Computed values

Formula; Symmetry; Case; measured; Theory; Volume per atom [Å³/atom]
TiGeO4; Cmmm; +1.6% (001) biaxial strain; -; PET-OMat-S+D3(BJ) (machine-learned potential); 10.3
CuGaTe2; R3m; -; -; GGA-PBEsol; 26.9
ScSn2BiO6; Amm2; -; -; r²SCAN; 14.9
Mg2PbP2; P-4m2; -; -; GGA-PBE; 22.3
HfTa3Si4; Pmmm; -; -; PET-OMAD-S (machine-learned potential); 15.8
ZrNiGe2; Pmn2_1; -; -; rSCAN; 16.2
Zr3NbMo2N6; Cm; -; -; GGA-PBEsol; 11.2
Ta2O5; Cmmm; -1.6% biaxial strain in the (001) plane; unstrained Ta2O5 (Pmmm): volume = 12.73 Å³/atom (diffraction); MACE-MPA-0+D3(BJ) (machine-learned potential); 13.6